First-principles data

formula	symmetry	case	experimental value	method	remark	result
Fe2Ca6O	Fm-3m, cubic	-	-	PET-OMat-S (machine-learned potential)	without LO-TO splitting	top zone-centre optical mode 291 1/cm
C34H24S2	C2/c, monoclinic	-	-	r2SCAN+D3(BJ)	-	formation enthalpy -0.01 eV/atom
SbSe2	C2/m, monoclinic	biaxially strained by +3% in the (001) plane, cell otherwise fixed	-	LDA	-	calculated smallest direct gap 0.777 eV
Mo3Ru	P2_1/m, monoclinic	-	-	rSCAN	-	N(E) within ~0.2 eV of E_F 0.848 states/eV per atom
SnZnBa2	Imm2, orthorhombic	-	-	r2SCAN	-	formation enthalpy -0.47 eV/atom
Si3C4	C2/m, monoclinic	[100], [010] shear strain component = +1.5%	-	Tersoff (force field)	-	E(ε) − E(0) 3.086 meV per atom; shear stress τ 6.121 GPa
Mn2SbBi	R-3m	-	-	PBEsol	-	calculated band gap E_g 0.00 eV
TaAgLi2Se2S2	Fmm2, orthorhombic	-	-	r2SCAN+SOC	-	harmonic mean of the directional hole effective masses 1.112 m0
InSc4N5	I4/m	-0.75% biaxial strain in the (001) plane	-	PET-OMat-S (machine-learned potential)	-	mean atomic volume 11.7 Å³ per atom
ZnPd	Pmmn, orthorhombic	-	ZnPd (P4/mmm): volume = 14.06 Å³/atom (diffraction)	r2SCAN	-	mean atomic volume 14.3 Å³ per atom
PdCo	R-3m, rhombohedral	at 9 GPa	PdCo (alloy, Fm-3m) at ambient pressure: ordered moment = 2 μB (for Co, neutron diffuse scattering)	PBEsol	-	N(E) within ~0.2 eV of E_F 1.030 states/eV per atom; Fermi-surface average of v_F 3.718 10⁵ m/s; spin polarization ratio near the Fermi energy -72.60 %; largest local spin magnetic moment μ_spin 1.827 Bohr magnetons
Mo4AgGeC2	P-6m2	-	-	MACE-MPA-0 (machine-learned potential)	-	modulus of rigidity (Hill average) 65.56 GPa; Young's modulus (Voigt–Reuss–Hill average) 174.8 GPa; C11 264.4 GPa; C12 121.1 GPa; C13 143.6 GPa; C33 229.9 GPa
FeLiS2	I-42d, tetragonal	-	-	PET-OMat-S (machine-learned potential)	-	lowest zone-center optical phonon frequency (negative if imaginary) 89.47 1/cm
Zn5NiTi2	I4/mmm, tetragonal	-0.5% (110) biaxial strain	-	HSE06	-	calculated band gap E_g 0.00 eV
Ce2ZnNiN	P4/mmm	-	-	PBEsol	-	incompressibility 104 GPa
ScNbO4	Cmmm	-0.8% uniaxial strain along [100]	unstrained ScNbO4 (monoclinic wolframite-type, P2/c): band gap = 4.8 eV (powder, UV-vis diffuse reflectance)	LDA	-	calculated smallest direct gap 2.130 eV